In experiments on Ga2O3 (C2/m), the volume is 10.44 Å³/atom (273 K, diffraction). At the MACE-MPA-0 (machine-learned potential) level, β-gallium(III) oxide (C2/m) shows a volume of 10.9 Å³/atom.
According to r2SCAN, Cd₃STe₂ (Cm) has a volume of 31.7 Å³/atom.
Measurements on Be (P63/mmc) find a volume of 8.11 Å³/atom (diffraction). According to PBEsol, beryllium (P6₃/mmc) has a volume of 7.9 Å³/atom.
In the lab, CuInTe2 (I-42d) shows a volume of 29.33 Å³/atom (diffraction). According to LDA, copper indium telluride (I-42d) has a volume of 28.4 Å³/atom.
At the PBE level, Mg4SiGe (R-3m) shows a volume of 21.7 Å³/atom.
In the lab, Mo3Si (Pm-3n) shows a volume of 14.64 Å³/atom (diffraction). According to PBE, A15 Mo3Si (Pm-3n) has a volume of 14.8 Å³/atom.
At the LDA level, Ba4ICl7 (Pm) shows a volume of 28.2 Å³/atom.
According to MACE-MPA-0 (machine-learned potential), Al₂FeMn (P4/mmm) has a volume of 12.4 Å³/atom.